Calculated properties

Within PET-MAD-S 1.6 (machine-learned potential), potassium tungsten oxide (K3W4O12) in Im-3m (-2% uniaxial deformation along [001]) is found to have a V/N of 12 Å³ per atom.
Within HSE06@PBE, indium aluminum nitride (In3AlN4) in C2/m is found to have a calculated smallest valence-to-conduction band gap at the same k-point of 1.621 eV.
sodium lithium iron oxide (NaLi2FeO3) in P42/mnm was studied in PBE+U, where its maximum spin magnetic moment on a single atom equals 3.010 Bohr magnetons.
Within PBE, B2 AlRu is found to have a cell length a of 3.003 Å, a ρ_calc of 7.849 g/cm3 and a nearest-neighbor distance averaged over all atoms of 2.601 Å. Experimentally, it has a = 2.992 Å (quoted from Fleischer et al.) and a density of 7.95 g/cm³ (B2).
Within PBE, tantalum niobium carbide (TaNbC) in P3m1 (+3% (11-20) biaxial strain, out-of-plane dimension fixed) is found to have a total density of states (TDOS) at E_F of 0.266 states/eV per atom, an E_strain of 42.57 meV/atom and an average of the two in-plane principal stresses (tension taken as positive) of 14.96 GPa.
In2AlPSb2 in P3m1 was studied in PW91, where its K_0 equals 46 GPa.
SiO2 in P6222 (+1.2% biaxial strain in the (10-10) plane) was studied in optB88-vdW, where its V/N equals 14 Å³ per atom. Experiment gives unstrained SiO2 (P6222) a volume of 13.23 Å³/atom (diffraction).
ScFeTa2O8 in Imm2 was studied in PBE, where its V/N equals 12 Å³ per atom.
Ti2Ni21B6 in Fm-3m was studied in PBE, where its cell length a equals 10.47 Å.
CuLaOTe in P4/nmm was studied in PBEsol, where its ΔE_f equals -1.9 eV/atom.
Within revTPSS, β-iron monoboride in Pnma is found to have a net magnetic moment μ of 0.6 Bohr magnetons per atom. Experimentally, it has a saturation moment per atom of 0.56 μB (extrapolated to 0 K).
Within r2SCAN, WC-type vanadium(III) nitride (remark: doubtful) is found to have an electronic density of states near the Fermi level (within about 0.2 eV) of 0.122 states/eV per atom.